Calculated properties

Task: estimate the DFT-PBEsol result for the TiO$_2$ (0 0 1) surface (space group Pnma) (film thickness 4.5 Å).
Answer: IP 6.41 eV
In experiments on TiO2 (P42/mnm), the ionisation energy is 7.36 eV (single crystal, (001) face, photoelectron spectroscopy).

Q: What does DFT (r2SCAN) give for the ordered Ge$_{0.5}$Si$_{0.5}$O$_2$ (1 1 0) surface (space group C222$_1$) (film thickness 5.0 Å)?
A: The IP is 8.79 eV.

Task: estimate the DFT-PBEsol result for an isolated sheet of GaAl$_5$Te$_2$Se$_4$ (remark: doubtful).
Answer: IP 5.69 eV

Task: estimate the HSE06@PBE result for an isolated sheet of PtPdSe$_2$S$_2$.
Answer: IP 5.99 eV

Task: estimate the PBEsol+D3(BJ) result for an isolated sheet of beta-TeO$_2$ (2-layer).
Answer: IP 5.51 eV

Task: estimate the HSE06@PBE result for the HfSiC$_2$ (11$\bar{2}$0) surface (space group R3m) (film thickness 8.3 Å).
Answer: IP 4.14 eV

Task: estimate the rev-vdW-DF2 result for an isolated sheet of ordered GeS$_{0.5}$Se$_{0.5}$ (space group P2$_1$/m) (3-layer).
Answer: IP 4.88 eV
Experiment gives GeS0.5Se0.5 (alloy, Pnma) an ionisation energy of 5.6 eV (XPS).

Q: What does DFT (r2SCAN) give for the TiSiO$_4$ (1 0 0) surface (space group Cmmm) (film thickness 9.4 Å)?
A: The IP is 7.85 eV.